First-principles data

AlInCu2Se3S (space group P1); HSE06; computed bandgap energy: 1.59 eV
orthorhombic YF3; HSE06, with r²SCAN's spin-orbit correction; computed energy gap of the cell's light-absorbing material: 10.26 eV
Ca2K3SbO6(131) surface (space group C2/m); r²SCAN; surface energy γ: 0.60 J m⁻²
Mg4Nb2O9 (space group P-3c1); r²SCAN; formation enthalpy: -3.02 eV per atom [experiment: formation enthalpy -4424 kJ/mol (powder, DSC heat of reaction of MgO with Nb2O5)]
MnZnCdTe3(001) surface (space group Imm2); r²SCAN; surface energy γ: 0.36 J m⁻²
Fe5Ga (space group C2/m); r²SCAN; magnetic moment per atom: 2.10 μ_B/atom
ZnMg2Te3 (space group Cmc2_1); G0W0@r²SCAN; computed Eg,dir − Eg (G0W0, no excitonic effects): 0.00 eV
Nb2ScO6 (space group P4_2/mnm); r²SCAN; formation enthalpy: -3.13 eV per atom